With AM05, we obtain for the (311) L12 FePd$_3$ surface (thickness t = 4.6 Å) (remark: doubtful: it includes the strain energy of another functional's geometry) a surface energy of 2.03 J/m².

Calculations on a palladium dopant on a tungsten site in hP12-tungsten diboride in P6$_3$/mmc (Pd doping level: 6.25%) with r2SCAN+SOC yield a density of states within about 0.4 eV of the Fermi level of 0.256 states/eV per atom.

Calculations on a (010) film of ScPdAu4 (about 9 Å thick (on the ordered crystal's own axes)) with vdW-DF3-opt2 yield a density of states within about 0.2 eV of the Fermi level of 0.509 states/eV per atom.

With DFT-PBEsol, we obtain for an aluminum dopant on a zinc site (site 4 of 4) in monoclinic Cd$_2$Zn$_4$SSe$_5$ in Cm (substituted fraction x = 1/12) a calculated widest gap near the Fermi level of 0.923 eV and a calculated gap between filled and empty levels of 0.000 eV.

Calculations on a neutral aluminum-on-magnesium antisite defect in trigonal Mg$_3$Y$_3$PtCuAl in P3 (27 atoms per supercell) with optB88-vdW yield a density of states within about 0.4 eV of the Fermi level of 0.648 states/eV per atom.

Calculations on a neutral vacancy on the germanium sublattice (next to 4 Si) in trigonal ordered Ge$_{1.5}$Si$_{3.5}$C in P3m1 (48 atoms per supercell) with OFR2 yield a density of states within about 0.4 eV of the Fermi level of 0.167 states/eV per atom.

With AM05, we obtain for Zr substituting for Cd in wurtzite CdS in P63mc (1 in 18) (remark: doubtful: it includes the strain energy of another functional's geometry) a substitution energy of 0.31 eV.

Calculations on a 2D sheet of rhombohedral chromium trichloride in R-3 (2L) with hybrid DFT (HSE06) yield a calculated band gap of 3.71 eV. As measured, CrCl3 (2D monolayer of edge-sharing CrCl6 octahedra, R-3) has a band gap of 2.68 eV (monolayer, film, 4.3 K, scanning tunnelling spectroscopy).

With r2SCAN+rVV10, we obtain for a neutral vacancy on the scandium sublattice in rhombohedral Sc$_2$In$_2$GaN$_5$ in R-3m (30 atoms per supercell) (remark: doubtful: the moment doesn't fit the electron count, so bands are partly filled on this k-mesh) a net spin moment of the cell of 2.532 μB and a largest spin moment on one atom of 0.349 μB.

With GW (G0W0 from HSE06), we obtain for a neutral Sc interstitial in Sc2Ga2GeO8 in C2/m (26-atom cell) a calculated gap between filled and empty levels of 1.840 eV.

Calculations on a tungsten dopant on a molybdenum site in scheelite-type calcium molybdate in I4$_1$/a (substituted fraction x = 1/8) with DFT-PBEsol yield a substitution energy of -0.65 eV.

Calculations on the neutral oxygen interstitial in orthorhombic Cu$_2$In in Cmcm (36-atom supercell, Cu-rich conditions) with DFT (r2SCAN) yield a defect formation energy of -1.12 eV.

Calculations on Bi substituting for Hg (site 1 of 2) in Cd3Hg2Zn2S7 in Cm (1 in 6) with SevenNet-0 (machine-learned potential) yield a substitution energy of -0.15 eV.

With DFT (r2SCAN), we obtain for Sn substituting for Si (8-fold site) in CaNi4Si6 in I-42m (1 in 18) a substitution energy of 0.69 eV.

Calculations on B-vanadia with DFT (r2SCAN) yield a lattice constant a of 11.85 Å, a lattice constant b of 4.647 Å and a lattice constant c of 5.343 Å. In the lab, it shows a = 11.964, b = 4.699, c = 5.325 Å (powder, on the paper's own axes).

With DFT (r2SCAN), we obtain for a lanthanum dopant on an yttrium site in tetragonal YSc$_2$Al in P4/mmm (substituted fraction x = 1/8) a lattice constant a of 4.559 Å, a lattice constant c of 4.572 Å, a mean distance from the doped site to its 12 nearest neighbours of 3.240 Å and a change in volume per atom of 0.710 %.